Simulation summary

## Ti3SeS2 in Cm
r²SCAN results
remark: doubtful
N(E) within ~0.2 eV of EF: 0.161 states/eV per atom

## 4H-SiC in P63mc
rev-vdW-DF2 results
computed minimum vertical band gap: 3.367 eV
experiment: SiC (cubic, F-43m): smallest direct gap = 6.0 eV (300 K)

## LaCrO3 in Pnma
r²SCAN results
remark: not the ground state; doubtful: it includes the strain energy of another functional's geometry
ΔHf: -3.2 eV atom⁻¹
experiment: formation enthalpy = -1536 kJ/mol (298.15 K, from solid-state cell emf measured at 875-1175 K)

## Hg2ZnTe3 in I-4m2
PET-MAD-S 1.6 (machine-learned potential) results
elastic stiffness c44: 22.53 GPa
Poisson's ratio νH in the Hill approximation: 0.335
longitudinal sound speed in the polycrystalline material: 2.968 km/s
polycrystalline shear wave velocity: 1.478 km/s
Debye temperature ΘD from the average sound velocity: 153.9 K

## monoclinic GaSc₅N₆ in P2/m
GGA-PBEsol results
computed band-gap energy: 0.2 eV

## monoclinic PdCoSi₂ in P2₁, (001)-plane biaxial strain: -1.6%
PET-OMat-S (machine-learned potential) results
mean atomic volume: 12 Å³/atom

## Mo2S3Se, sheet
GGA-PBE results
computed minimum vertical band gap: 1.608 eV

## trigonal ordered ReSe₀.₅Te₁.₅ in P3m1
PET-OMat-S (machine-learned potential) results
remark: doubtful: it includes the strain energy of another functional's geometry
ΔHf: 0.1 eV atom⁻¹

## SnO2 in P3121
LDA results
mean atomic volume: 15 Å³/atom
experiment: SnO2 (P42/mnm): volume = 11.92 Å³/atom (diffraction)

## orthorhombic PAsO₄ in Pnma
rev-vdW-DF2 results
orientationally averaged effective hole mass (harmonic average): 3.003 m₀

## hexagonal Al₃Zr₂C₄ in P6₃/mmc
GGA-PBE results
N(E) within ~0.4 eV of EF: 0.112 states/eV per atom

## tetragonal HfGeSi₂O₈ in I-4m2
SevenNet-0 (machine-learned potential) results
remark: without LO-TO splitting
highest optical phonon frequency at Γ: 1026 1/cm

## rhombohedral Tl₃AsO₃ in R3m
MACE-MPA-0 (machine-learned potential) results
remark: without LO-TO splitting
highest optical phonon frequency at Γ: 605 1/cm

## hexagonal ordered Ge₀.₅Si₀.₅O₂ in P6₃mc
GGA-PBEsol results
mean atomic volume: 19 Å³/atom

## cubic RbO₄I in F-43m
GGA-PBE results
lattice parameter a: 8.548 Å
density: 2.939 g/cm^3
⟨dNN⟩: 2.118 Å
experiment: RbO4I (I41/a): density = 3.918 g/cm³ (289 K)

## orthorhombic CoMg₂O₃F in Pnma
PBE+U results
mean atomic volume: 12 Å³/atom

## rhombohedral TaVCSi in R3m, -1% strain applied along the [0001] axis
GGA-PBE results
mean lateral strain ε_lat: 0.376 %

## rhombohedral ordered Al₀.₅In₀.₅GaO₃ in R3
GGA-PBEsol results
remark: without LO-TO splitting
highest optical phonon frequency at Γ: 670 1/cm

## Sn2SSe in Pmn21, at 1.5 GPa
HSE06 results
computed band-gap energy: 1.0 eV

## monoclinic Sn₆In₃PdAu₂ in Cm, (100)-plane biaxial strain: +0.75%
GGA-PBEsol results
lattice parameter a: 23.41 Å
cell length b: 4.378 Å
unit cell dimension c: 5.848 Å
density: 8.629 g/cm^3
⟨dNN⟩: 2.807 Å
minimum first-shell distance around Au: 2.810 Å

## cubic ordered Sn₀.₆₂₅Si₀.₃₇₅ in P-43m
MACE-MPA-0 (machine-learned potential) results
estimated Vickers hardness (empirical correlation): 2.993 GPa
longitudinal sound speed in the polycrystalline material: 4.203 km/s
polycrystalline shear wave velocity: 2.024 km/s
Debye temperature ΘD from the average sound velocity: 220.3 K

## CdGeP2 in R3m
GGA-PBEsol results
mean atomic volume: 23 Å³/atom
experiment: CdGeP2 (I-42d): volume = 22.15 Å³/atom (diffraction)

## α-silicon nitride, -1% strain applied along the [0001] axis
GGA-PBEsol results
mean lateral strain ε_lat: 0.232 %

## rhombohedral zinc germanium nitride in R3m, -1% strain applied along the [0001] axis
PET-OMAD-S+D3(BJ) (machine-learned potential) results
strain energy: 1.055 meV atom⁻¹
uniaxial tensile stress (negative in compression): -2.921 GPa

## wurtzite BeSe in P63mc, +3% biaxial strain in the (0001) plane
MACE-MPA-0 (machine-learned potential) results
strain energy: 17.32 meV atom⁻¹
mean in-plane stress σ∥ (positive = tensile): 4.956 GPa

## rhombohedral Al₃Sc₄N₇ in R-3m, (0001) plane strained biaxially by +2%, remaining dimensions unchanged
GGA-PBEsol results
me*: 0.34 m₀

## rhombohedral Mo₃Ag in R-3m
EAM (force field) results
mean atomic volume: 16 Å³/atom

## trigonal ordered HgSe₀.₅Te₀.₅ in P3m1
GGA-PBE results
mean atomic volume: 34 Å³/atom

## tetragonal MnCuSrAs₂ in I-4m2
GGA-PBEsol results
mean atomic volume: 19 Å³/atom

## tetragonal ordered Ta₀.₅Nb₀.₅S₄ in P422
GGA-PBEsol results
mean atomic volume: 18 Å³/atom

## trigonal TiWSe₃Te in P3m1
PBE+D3(BJ) results
N(E) within ~0.2 eV of EF: 0.333 states/eV per atom

## monoclinic ordered Ge₀.₂₅Si₀.₇₅O₂ in C2/m, (100)-plane biaxial strain: +2%
rigid-ion Morse (force field) results
strain energy: 12.35 meV atom⁻¹
mean in-plane stress σ∥ (positive = tensile): 11.22 GPa